pyrochlore lead antimonate by PBE -> volume 15 Å³ per atom [experiment: volume 12.78 Å³/atom (diffraction)]
Sr2TiSnO6 [P4/mmm] by r²SCAN -> calculated band gap 2.3 eV
Mo<sub>4</sub>SSe<sub>6</sub>Te [Pm, monoclinic], uniaxial [010] strain of +1.5% by PBE+D3(BJ) -> calculated band gap 0.6 eV
HfTi<sub>2</sub>N<sub>3</sub> [P-3m1, trigonal] by PBE -> resistivity times mean free path, ρλ (along c) 9.092 10⁻¹⁶ Ω m²
TaWTe<sub>8</sub> [P422, tetragonal], uniaxial [001] strain of -1.5% by PBE+D3(BJ) -> volume 28 Å³ per atom
Ga<sub>3</sub>AlN<sub>4</sub> [P3m1, trigonal], +3.6% shear deformation between [0001] and [1-100] by PBEsol -> mean distance to the nearest neighbour 1.922 Å, shortest distance from Al to its first shell of neighbours 1.896 Å, longest distance from Al to its first shell of neighbours 1.927 Å
Zr2Mo3C3Sn2 [P3m1], at 12 GPa by LDA -> calculated band gap 0.0 eV
Hf<sub>2</sub>TiN<sub>3</sub> [C2/m, monoclinic], uniaxial [001] strain of -1% by WC -> calculated band gap 0.0 eV
orthorhombic germanium monosulfide by MACE-MPA-0 (machine-learned potential) (remark: doubtful: it includes the strain energy of another functional's geometry) -> energy of formation -0.3 eV per atom [experiment: formation enthalpy -69 kJ/mol (298 K)]
KAgO [I4/mmm, tetragonal], +4.5% shear deformation between [110] and [001] by HSE06@PBE -> calculated smallest direct gap 2.967 eV
Bi<sub>2</sub>S<sub>3</sub> (bismuth sulfide) [R-3m, rhombohedral] by PBE+D3(BJ) -> density 6.707 g/cm³, mean distance to the nearest neighbour 2.778 Å, lattice constant a 4.013 Å, lattice constant c 27.39 Å, mean distance from the S site to its first shell of neighbours 2.848 Å [experiment: Bi2S3 (bismuthinite, Pnma): density 6.8 g/cm³]
Zr2TiC [P63/mmc], +0.8% biaxial strain in the (0001) plane by LDA -> density of states within about 0.2 eV of the Fermi level 0.639 states/eV per atom
Ta<sub>2</sub>O<sub>5</sub> (tantalum pentoxide) [Cm, monoclinic] by PBEsol -> mean electron mass 2.28 electron masses
GeSb2S4 [R-3m], -1% biaxial strain in the (0001) plane by LDA -> density of states within about 0.2 eV of the Fermi level 0.361 states/eV per atom, energy relative to the unstrained cell 1.727 meV/atom, mean in-plane stress, positive in tension -1.382 GPa
ZnFe<sub>2</sub>Se<sub>4</sub> [Fd-3m, cubic], NSP calculation by PBE -> energy relative to the ferromagnetic start 55.37 meV per Fe atom
HfZrO<sub>4</sub> (HZO) [P-4m2, tetragonal], (001) in-plane biaxial strain of +3% by HSE06@PBE -> calculated smallest direct gap 5.760 eV
Zr4SiC [Imma], +0.8% biaxial strain in the (001) plane by PBEsol -> density of states within about 0.4 eV of the Fermi level 0.647 states/eV per atom, energy relative to the unstrained cell 0.845 meV/atom, mean in-plane stress, positive in tension 0.918 GPa
LiZnP (lithium zinc phosphide) [F-43m, cubic], uniaxial [110] strain of +2.25% by PBEsol -> lowest optical phonon at the zone centre (negative if imaginary) 217.1 cm⁻¹, mean electronic relative permittivity 10.10, long-wavelength refractive index (mean over directions) 3.178
HfTaVC2 [R3m] by PET-OMat-S (machine-learned potential) -> energy of formation -0.6 eV per atom
orthorhombic barium chloride [Pnma, orthorhombic], (100) in-plane biaxial strain of +0.75% by PBEsol -> longest distance from Ba to its first shell of neighbours 3.561 Å, strain normal to the (100) plane -0.735 %
CdCl<sub>2</sub> (cadmium chloride) [P4<sub>2</sub>/mnm, tetragonal] by LDA -> hole mass (harmonic mean over directions) 1.606 m_e
CoNi<sub>2</sub>Cu [P4mm, tetragonal] by PBEsol -> net moment 0.7 μB per atom
NaLiTa2O6 [Cmmm] by MACE-MPA-0 (machine-learned potential) -> energy of formation -2.8 eV per atom
NbC<sub>2</sub> (niobium dicarbide) [P6/mmm, hexagonal], cell parameters taken from NbB<sub>2</sub> by PET-OMAD-S (machine-learned potential) (remark: without LO-TO splitting) -> top optical phonon 486 cm⁻¹
Ga<sub>5</sub>ScN<sub>6</sub> [R3, rhombohedral] by MACE-MPA-0+D3(BJ) (machine-learned potential) -> bulk modulus 162 GPa
Si<sub>2</sub>GeO<sub>6</sub> [C222, orthorhombic] by SevenNet-0+D3(BJ) (machine-learned potential) -> volume 15 Å³ per atom
In<sub>6</sub>P<sub>5</sub>As [C222, orthorhombic] by r²SCAN -> hole mass (harmonic mean over directions) 0.152 m_e
WReS<sub>2</sub>Se<sub>2</sub> [Pm, monoclinic], (001) in-plane biaxial strain of +1.5% by LDA -> volume 18 Å³ per atom
thortveitite (scandium disilicate) [C2/m, monoclinic], (001) in-plane biaxial strain of -1% by PBE -> calculated band gap 4.4 eV
demicheleite-(Cl) (bismuth sulfochloride) [Pnma, orthorhombic], uniaxial [010] strain of -3% by LDA -> volume 23 Å³ per atom [experiment: unstrained BiSCl (Pnma): volume 25.79 Å³/atom (diffraction)]
TiWO<sub>5</sub> [Cc, monoclinic], (100) in-plane biaxial strain of +1.6% by PBE -> volume 12 Å³ per atom
galena (PbS) [Fm-3m] by PBEsol -> density 7.759 g/cm³, mean distance to the nearest neighbour 2.947 Å, lattice constant a 5.895 Å, mean distance from the Pb site to its 6 nearest neighbours 2.947 Å [experiment: density 7.61 g/cm³ (298 K), a = 5.935 Å (rock salt, 300 K)]